Computed values

We ran hybrid DFT (HSE06) on C$_{26}$H$_{20}$B$_2$Cl$_2$N$_4$O$_4$ in P-1, triclinic and found that its calculated E$_{gap}$ is 1.9 eV.
We ran hybrid DFT (HSE06) on CaLa$_2$MoO$_6$ in P2$_1$/c, monoclinic and found that its calculated E$_{gap}$ is 1.9 eV.
When Ba$_3$Lu$_4$O$_9$ in R3, rhombohedral is calculated with GW (G0W0@r²SCAN), the calculated E$_{gap}$ is 5.5 eV. Experiment gives Ba3Lu4O9 (R3) a band gap of 5.64 eV (powder, diffuse reflectance).
We ran hybrid DFT (HSE06) on K$_2$NaPO$_4$ in I-4, tetragonal and found that its calculated E$_{gap}$ is 5.9 eV.
When LiZnNiF6 in P42nm is calculated with hybrid DFT (HSE06), the calculated E$_{gap}$ is 2.6 eV.
When La$_2$CoSnO$_6$ in C2/m, monoclinic is calculated with hybrid DFT (HSE06), the calculated E$_{gap}$ is 4.2 eV.
When C12H15BN2 in P21/m is calculated with hybrid DFT (HSE06), the calculated E$_{gap}$ is 4.0 eV.
We ran hybrid DFT (HSE06) on Sb$_8$Se$_3$S$_9$ in P-1, triclinic and found that its calculated E$_{gap}$ is 1.7 eV.
When Nd(OH)3 in P63/m is calculated with hybrid DFT (HSE06) (remark: 4f levels left out), the calculated E$_{gap}$ is 5.4 eV.
When Sr(AsF$_3$)(AsF$_6$)$_2$ in P2$_1$2$_1$2$_1$, orthorhombic is calculated with hybrid DFT (HSE06), the calculated E$_{gap}$ is 7.3 eV.
We ran hybrid DFT (HSE06) on C$_{17}$H$_{13}$F$_4$NO in P-1, triclinic and found that its calculated E$_{gap}$ is 3.6 eV.
When Sr$_2$CaSnH$_2$ in Cmcm, orthorhombic is calculated with hybrid DFT (HSE06), the calculated E$_{gap}$ is 0.7 eV.
We ran hybrid DFT (HSE06) on BaY$_2$ZnS$_5$ in I4/mcm, tetragonal and found that its calculated E$_{gap}$ is 2.0 eV.
We ran hybrid DFT (HSE06) on Fe$_2$NiSi in I4/mmm, tetragonal and found that its calculated E$_{gap}$ is 0.0 eV.
We ran hybrid DFT (HSE06) on CaScBO$_4$ in P2$_1$/m, monoclinic and found that its calculated E$_{gap}$ is 5.4 eV.
We ran hybrid DFT (HSE06) on NiGa$_2$CrO$_6$ in C2/c, monoclinic and found that its calculated E$_{gap}$ is 1.3 eV.
When CdZnTeSe in R3m is calculated with hybrid DFT (HSE06), the calculated E$_{gap}$ is 1.6 eV.
When TiMn$_4$Ga in C2/m, monoclinic is calculated with DFT (r2SCAN), the calculated E$_{gap}$ is 0.0 eV.
When Sr11P10 in I4/mmm is calculated with hybrid DFT (HSE06), the calculated E$_{gap}$ is 0.0 eV.
We ran hybrid DFT (HSE06) on Al1 Cl6 Tl3 in No. 36 and found that its calculated E$_{gap}$ is 4.3 eV.
We ran hybrid DFT (HSE06) on GdGaI in P-3m1, trigonal and found that its calculated E$_{gap}$ is 0.0 eV.
When AgPdO(AsO4) in C2/c is calculated with hybrid DFT (HSE06), the calculated E$_{gap}$ is 0.7 eV.
When Cs3AlAs2 in P21/c is calculated with r²SCAN+rVV10, the calculated E$_{gap}$ is 1.2 eV.
We ran DFT (r2SCAN) on La$_2$Ni$_3$IrSb$_4$ in P-4m2, tetragonal and found that its calculated E$_{gap}$ is 0.0 eV.
We ran hybrid DFT (HSE06) on CaSc$_2$S$_4$ in Pnma, orthorhombic and found that its calculated E$_{gap}$ is 2.3 eV.
When Ca$_6$PtAg in Amm2, orthorhombic is calculated with DFT (r2SCAN), the calculated E$_{gap}$ is 0.0 eV.
We ran hybrid DFT (HSE06) on Fr2PtPo2 in Immm and found that its calculated E$_{gap}$ is 1.2 eV.
When C$_7$H$_7$N$_3$O in P2$_1$/c, monoclinic is calculated with hybrid DFT (HSE06), the calculated E$_{gap}$ is 4.1 eV.
We ran r²SCAN+U on Ba$_3$CaFe$_2$O$_9$ in P6$_3$/mmc, hexagonal and found that its calculated E$_{gap}$ is 1.6 eV.
We ran DFT (r2SCAN) on Ba$_2$TbOsO$_6$ in Fm-3m, cubic (remark: 4f levels left out) and found that its calculated E$_{gap}$ is 0.7 eV.
When RbSrRuO$_3$ in C2/m, monoclinic is calculated with hybrid DFT (HSE06), the calculated E$_{gap}$ is 2.2 eV.
We ran hybrid DFT (HSE06) on Sr$_3$Co$_2$O$_5$Cl$_2$ in Imm2, orthorhombic and found that its calculated E$_{gap}$ is 2.6 eV.